Computed values

BaCa4Co2N4 (P4/ncc) by DFT-r2SCAN => largest sphere-integrated spin magnetic moment 1.57 μ_B, total energy of the lowest non-AM ordering minus that of the lowest AM ordering -0.9 meV per magnetic atom
Zr3Co2Zn (P4/mmm) by DFT-r2SCAN => largest sphere-integrated spin magnetic moment 1.56 μ_B
triclinic Li$_{7}$Co$_{5}$O$_{12}$ (lithium cobalt oxide) (P-1, No. 2) by r2SCAN+U => largest sphere-integrated spin magnetic moment 0.94 μ_B
monoclinic MgGe$_{2}$VO$_{6}$ (P2$_{1}$/c, No. 14) by r2SCAN+U => largest sphere-integrated spin magnetic moment 2.20 μ_B, total energy of the lowest non-AM ordering minus that of the lowest AM ordering -0.8 meV per magnetic atom
tetragonal Ba$_{2}$BiCoO$_{6}$ (barium bismuth cobalt oxide) (I4/mmm, No. 139) by r2SCAN+U => largest sphere-integrated spin magnetic moment 2.86 μ_B
trigonal WMo$_{2}$Cl$_{12}$ (tungsten molybdenum chloride) (P-31m, No. 162) by r2SCAN+U+rVV10 => largest sphere-integrated spin magnetic moment 2.12 μ_B
orthorhombic BiCr(SeO$_{3}$)$_{3}$ (P2$_{1}$2$_{1}$2$_{1}$, No. 19) by r2SCAN+U => largest sphere-integrated spin magnetic moment 2.42 μ_B, average spin splitting within 1 eV below the valence band maximum 0.004 eV, mean spin-splitting energy over the first 1 eV of the unoccupied bands 0.012 eV, total energy of the lowest non-AM ordering minus that of the lowest AM ordering 0.2 meV per magnetic atom
monoclinic CaMgMnO$_{4}$F (C2/c, No. 15) by r2SCAN+U => largest sphere-integrated spin magnetic moment 1.56 μ_B
K6CuSi2O8 (P-1) by r2SCAN+U => largest sphere-integrated spin magnetic moment 0.62 μ_B
monoclinic Co$_{3}$Mn$_{3}$Sn$_{2}$O$_{16}$ (cobalt manganese tin oxide) (Cm, No. 8) by r2SCAN+U => largest sphere-integrated spin magnetic moment 2.63 μ_B
monoclinic Y$_{2}$MgRhO$_{6}$ (yttrium magnesium rhodium oxide) (P2$_{1}$/c, No. 14) by DFT-r2SCAN => largest sphere-integrated spin magnetic moment 0.50 μ_B, total energy of the lowest non-AM ordering minus that of the lowest AM ordering -6.6 meV per magnetic atom
BaFe2OS2 (Pmmn) by DFT-r2SCAN => largest sphere-integrated spin magnetic moment 2.94 μ_B, total energy of the lowest non-AM ordering minus that of the lowest AM ordering -23 meV per magnetic atom; vs experiment: ordered moment 3.17 μB (for Fe, 1.8 K, neutron powder diffraction)
tetragonal CoGaAlO$_{4}$ (cobalt gallium aluminum oxide) (P4$_{1}$, No. 76) by r2SCAN+U => largest sphere-integrated spin magnetic moment 2.58 μ_B, total energy of the lowest non-AM ordering minus that of the lowest AM ordering -6.3 meV per magnetic atom
triclinic ferric arsenate (P-1, No. 2) by r2SCAN+U => largest sphere-integrated spin magnetic moment 3.89 μ_B; vs experiment: FeAsO4 (P21/c): ordered moment 4.01 μB (for Fe, 4.2 K, time-of-flight neutron powder diffraction)
K3PaU2O9 (P-3m1) by DFT-r2SCAN => largest sphere-integrated spin magnetic moment 0.91 μ_B
CsMnSb (P4/nmm) by r2SCAN+rVV10 => largest sphere-integrated spin magnetic moment 4.28 μ_B; vs experiment: ordered moment 4.31 μB (powder, for Mn, 10 K, neutron diffraction)
SrMgV(PO4)2 (P-1) by r2SCAN+U => largest sphere-integrated spin magnetic moment 2.21 μ_B
Sr2FeRh2 (C2/c) by DFT-r2SCAN => largest sphere-integrated spin magnetic moment 3.30 μ_B
hexagonal CaCoOS (P6$_{3}$mc, No. 186) by DFT-r2SCAN => largest sphere-integrated spin magnetic moment 2.16 μ_B, total energy of the lowest non-AM ordering minus that of the lowest AM ordering -32 meV per magnetic atom; vs experiment: ordered moment 2.72 μB (for Co, 8 K, neutron powder diffraction)
monoclinic LiYbW$_{2}$O$_{8}$ (lithium ytterbium tungsten oxide) (P2/c, No. 13) by DFT-r2SCAN => largest sphere-integrated spin magnetic moment 0.94 μ_B
triclinic ZnVP$_{2}$O$_{7}$ (P-1, No. 2) by r2SCAN+U => largest sphere-integrated spin magnetic moment 2.27 μ_B
hexagonal MnCuGa intermetallic (P-62m, No. 189) by DFT-r2SCAN => largest sphere-integrated spin magnetic moment 3.81 μ_B
monoclinic W$_{2}$Mn$_{4}$Al$_{3}$C$_{3}$ (tungsten manganese aluminum carbide) (C2/c, No. 15) by DFT-r2SCAN => largest sphere-integrated spin magnetic moment 2.68 μ_B, total energy of the lowest non-AM ordering minus that of the lowest AM ordering -18 meV per magnetic atom
trigonal Ca$_{3}$Mn$_{2}$Cu$_{2}$P$_{4}$ (calcium manganese copper phosphide) (P-3m1, No. 164) by DFT-r2SCAN => largest sphere-integrated spin magnetic moment 3.81 μ_B
LaCoP (P63/mmc) by DFT-r2SCAN => largest sphere-integrated spin magnetic moment 1.02 μ_B
orthorhombic CrGeAsO (Pmc2$_{1}$, No. 26) by DFT-r2SCAN => largest sphere-integrated spin magnetic moment 3.47 μ_B, total energy of the lowest non-AM ordering minus that of the lowest AM ordering -17 meV per magnetic atom
orthorhombic YZrCo$_{2}$Zn intermetallic (Imm2, No. 44) by DFT-r2SCAN => largest sphere-integrated spin magnetic moment 1.00 μ_B
Hf2TiTe4 (C2/m) by r2SCAN+rVV10 => largest sphere-integrated spin magnetic moment 1.20 μ_B
orthorhombic UMoO₅ (Pcca, #54) by r2SCAN+U => largest sphere-integrated spin magnetic moment 0.90 μ_B, total energy of the lowest non-AM ordering minus that of the lowest AM ordering -4.6 meV per magnetic atom
hexagonal Mn$_{4}$AuGaN$_{2}$ (manganese gold gallium nitride) (P-6m2, No. 187) by DFT-r2SCAN => largest sphere-integrated spin magnetic moment 3.38 μ_B, total energy of the lowest non-AM ordering minus that of the lowest AM ordering -99 meV per magnetic atom
CrTiGeO6 (P42nm) by r2SCAN+U => largest sphere-integrated spin magnetic moment 1.75 μ_B, total energy of the lowest non-AM ordering minus that of the lowest AM ordering -8.3 meV per magnetic atom
tetragonal ZrTi$_{2}$V intermetallic (P4/mmm, No. 123) by DFT-r2SCAN => largest sphere-integrated spin magnetic moment 2.18 μ_B